Simulation summary

Formula; Symmetry; Case; Theory; Remark; Theoretical VBM–CBM gap [eV]; lab value
HfO2; P-3m1; sheet, 2 layers; DFT-LDA; -; 4.83; bulk HfO2 (monoclinic, P21/c): band gap 5.7 eV
SnSi2; Cm; -; GGA-PBEsol; doubtful: the gap is so narrow that the bands may be crossed or inverted; 0.13; -
B1 YN; -; -; HSE06@PBE; -; 1.23; band gap 1.5 eV
ZnTe; -; -; r²SCAN; -; 1.85; band gap 2.26 eV